At the PET-OMat-S (machine-learned potential) level, Nb4Zn3In6Si3 (Pmm2, orthorhombic) shows an E_form of 0.01 eV per atom.
At the PET-OMat-S (machine-learned potential) level, In3Al5N8 (P3m1) (+0.75% shear strain between [1-100] and [0001]) shows an E_strained − E_unstrained of 0.171 meV/atom and a tangential stress of 0.555 GPa.
According to PBEsol, Ge11C (P3m1, trigonal) (+0.8% equibiaxial strain in (0001)) has a cell volume per atom of 21.4 Å³ per atom.
According to LDA, CdS (P63/mmc, hexagonal) has an E_form of -0.61 eV per atom. When CdS (P63mc) is measured, the formation enthalpy is -161.92 kJ/mol (298 K).
According to vdW-DF-cx, Ge3BiGaTe6 (R3m) (+2.4% biaxial strain in the (0001) plane, other dimensions held) (remark: doubtful: the average over energy may be far from the value at the Fermi level itself, and can even change the other way) has a DOS near EF (about ±0.4 eV) of 0.372 states/eV per atom.
According to r²SCAN, Fe4STe3 (Pmm2, orthorhombic) has a net spin moment of 1.23 μB/atom.
At the r2SCAN+D4 level, a 2D sheet of LuInAsCl (remark: doubtful) shows an ionization potential of 5.11 eV.
At the r²SCAN level, Y3Sc4N7 (C2/m, monoclinic) (remark: doubtful) shows an electron band mass of 0.23 m_e.
At the rev-vdW-DF2 level, PbZnS2 (P-6m2, hexagonal) (remark: doubtful) shows a c lattice constant of 17.00 Å.
According to PBE+U, LiTl2VF6 (C2/c) has a lattice parameter a of 9.918 Å, a length of lattice vector b of 6.460 Å, a c lattice constant of 9.919 Å and a β (conventional cell) of 103.0 deg.
At the SevenNet-l3i5 (machine-learned potential) level, FeYAsS (P4/nmm, tetragonal) (remark: doubtful: it relaxed to a cell whose proportions differ from the given one's by over 8%; without LO-TO splitting) shows a highest optical phonon frequency at Γ of 296 cm^-1.
At the EAM (force field) level, Fe2Pt3Ni3 (Pmm2, orthorhombic) (+2.4% equibiaxial strain in (001)) shows a cell volume per atom of 12.5 Å³ per atom.
At the LDA level, anatase HfO2 shows a cell volume per atom of 13.5 Å³ per atom. Experimentally, HfO2 (P21/c) has a volume of 11.53 Å³/atom (diffraction).
At the PBE level, rock-salt HfN (-1.5% equibiaxial strain in (001)) shows a DOS near EF (about ±0.2 eV) of 0.304 states/eV per atom, a mean carrier speed at the Fermi energy of 10.78 10⁵ m/s, an E_strained − E_unstrained of 12.08 meV/atom and a half-trace of the in-plane stress tensor (compression negative) of -10.92 GPa.
At the PBEsol level, La2AlAs3 (P-6m2, hexagonal) (at 0.5 GPa) shows a relative volume variation of -0.738 %.
According to PET-OMat-S+D3(BJ) (machine-learned potential), AlB3N4 (Imm2) (at 4 GPa) has a cell volume per atom of 9.4 Å³ per atom.
According to PBEsol, CsNaO8I2 (R-3m, rhombohedral) (remark: doubtful) has an E_form of -0.77 eV per atom.
At the LDA (VWN) level, ZrMoIr2Si2 (Pmc21, orthorhombic) (at 8 GPa) shows a DOS near EF (about ±0.4 eV) of 0.491 states/eV per atom.
According to PET-OMAD-S (machine-learned potential), beta-CoGa (-3.6% uniaxial strain parallel to [110]) has a cell volume per atom of 11.4 Å³ per atom. In the lab, unstrained CoGa (Pm-3m) shows a volume of 11.92 Å³/atom (diffraction).
According to PBEsol, Sn3Ge3N8 (Pm, monoclinic) (-3% biaxial strain in (001), no Poisson relaxation) (remark: doubtful) has a harmonic average of the effective mass of holes over crystal directions of 1.801 m_e.
At the AM05 level, Ca2Cu6P5 (I4/mmm) (-1% biaxial strain in the (001) plane) shows a DOS near EF (about ±0.4 eV) of 0.212 states/eV per atom.
According to r²SCAN, Lu2CH2 (I-4m2, tetragonal) has a harmonic average of the effective mass of holes over crystal directions of 0.522 m_e.
According to PBEsol, FeCo3PtNi3 (Pmm2, orthorhombic) has a DOS near EF (about ±0.2 eV) of 1.022 states/eV per atom, a spin polarization near the Fermi level of -67.01 % and a max. atomic spin moment ms of 2.511 μB.
According to PBE+rVV10L, KPdIn (F-43m, cubic) (at 1.5 GPa) has a DOS near EF (about ±0.2 eV) of 0.522 states/eV per atom.
At the optB88-vdW level, SrH4O3 (Pmc21, orthorhombic) (+0.8% equibiaxial strain in (100)) shows an E_strained − E_unstrained of 0.320 meV/atom and a half-trace of the in-plane stress tensor (compression negative) of 0.683 GPa.
According to PBEsol, ZrMn2 Laves phase has a cell volume per atom of 13.8 Å³ per atom.
According to PBE+D3(BJ), ScB5N6 (P-6m2, hexagonal) has a cell volume per atom of 10.5 Å³ per atom.
At the PBE level, SnGe2Si7 (R3m, rhombohedral) shows a cell volume per atom of 22.4 Å³ per atom.
At the LDA level, CuZnAlAs2 (Pmmm) shows a density of states at the Fermi energy of 0.470 states/eV per atom.
According to LDA, zinc-blende GaSb (F-43m) (remark: doubtful) has a mass density of 5.723 g cm⁻³. As measured, GaSb (F-43m) has a density of 5610 kg/m³ (zincblende, 298 K).
According to PBEsol, CdZn4S5 (R3m, rhombohedral) has an electron band mass of 0.16 m_e.
At the HSE06 level, KRb3Ni2O4 (Amm2) (-2.4% biaxial strain in the (001) plane) (remark: doubtful: it includes the strain energy of another functional's geometry) shows an E_strained − E_unstrained of -0.135 meV/atom.